Simulation summary

Y6Si2CI6 [C2/m] | r2SCAN+D3(BJ) | calculated density: 4.935 g/cm^3 | average nearest-neighbor distance: 2.844 Å | lattice constant a: 7.095 Å | lattice parameter b: 12.29 Å | c-axis lattice parameter: 10.78 Å | conventional unit cell angle β: 102.7 °
Sc4Ti2Zn7 [R3m] | DFT (PBEsol) | calculated density: 5.620 g/cm^3 | average nearest-neighbor distance: 2.695 Å | lattice constant a: 5.118 Å | c-axis lattice parameter: 28.65 Å | mean Sc–neighbor distance (14 nearest neighbors): 3.049 Å | mean Ti–neighbor distance (14 nearest neighbors): 3.054 Å
tetragonal intermetallic TaTi3Mo2Pt2 [I4mm] | r2SCAN meta-GGA | calculated density: 11.85 g/cm^3 | average nearest-neighbor distance: 2.724 Å | lattice constant a: 4.529 Å | c-axis lattice parameter: 12.39 Å | mean Ti–neighbor distance (14 nearest neighbors): 2.924 Å | mean Ta–neighbor distance (14 nearest neighbors): 2.930 Å
monoclinic Ga3AlInP3As2 [Cm] | HSE06 hybrid DFT | calculated density: 4.410 g/cm^3 | average nearest-neighbor distance: 2.397 Å | lattice constant a: 20.69 Å | lattice parameter b: 3.979 Å | c-axis lattice parameter: 5.646 Å | conventional unit cell angle β: 105.8 °
A15 Ta | r2SCAN meta-GGA | calculated density: 16.19 g/cm^3 | average nearest-neighbor distance: 2.726 Å | lattice constant a: 5.295 Å | mean Ta–neighbor distance (12 nearest neighbors): 3.027 Å; vs expt.: a = 5.281 Å (A15 (beta-W type), 85 K, powder X-ray diffraction); Ta (cubic, Im-3m): density 16.6 g/cm³
orthorhombic potassium sodium platinum arsenide (KNaPtAs2) [Cmcm] | HSE06 hybrid DFT | calculated density: 5.390 g/cm^3 | average nearest-neighbor distance: 2.747 Å | lattice constant a: 6.482 Å | lattice parameter b: 12.53 Å | c-axis lattice parameter: 6.173 Å | mean Pt–neighbor distance (4 nearest neighbors): 2.497 Å
orthorhombic iron nickel boride (FeNiB) [Ima2] | DFT (PBEsol) | calculated density: 7.977 g/cm^3 | average nearest-neighbor distance: 2.117 Å | lattice constant a: 4.196 Å | lattice parameter b: 5.003 Å | c-axis lattice parameter: 4.972 Å | mean Fe–neighbor distance (15 nearest neighbors): 2.462 Å
CaPbGeO4 [Fdd2] | DFT (PBEsol) | calculated density: 6.144 g/cm^3 | average nearest-neighbor distance: 1.954 Å | lattice constant a: 6.488 Å | lattice parameter b: 12.76 Å | c-axis lattice parameter: 10.03 Å | mean Ca–neighbor distance (6 nearest neighbors): 2.370 Å
orthorhombic ordered Hf0.5Zr0.5Si [Pmc21] | r2SCAN meta-GGA | calculated density: 7.836 g/cm^3 | average nearest-neighbor distance: 2.588 Å | mean Hf–neighbor distance (7 nearest neighbors): 2.765 Å | mean Zr–neighbor distance (7 nearest neighbors): 2.768 Å
cubic intermetallic Ti4CuAg11 [Pm-3m] | r2SCAN meta-GGA | calculated density: 9.009 g/cm^3 | average nearest-neighbor distance: 2.750 Å | lattice constant a: 6.429 Å | mean Cu–neighbor distance (8 nearest neighbors): 2.716 Å | mean Ag–neighbor distance (8 nearest neighbors): 2.791 Å
monoclinic LuLa3Te2SeS [Pm] | r2SCAN meta-GGA | calculated density: 6.888 g/cm^3 | average nearest-neighbor distance: 2.917 Å | lattice constant a: 7.482 Å | lattice parameter b: 4.270 Å | c-axis lattice parameter: 7.637 Å | conventional unit cell angle β: 108.8 °
La3YAu4Ge4 [C2/m] | r2SCAN meta-GGA | calculated density: 9.392 g/cm^3 | average nearest-neighbor distance: 2.775 Å | lattice constant a: 18.04 Å | lattice parameter b: 4.451 Å | c-axis lattice parameter: 7.716 Å | conventional unit cell angle β: 115.3 °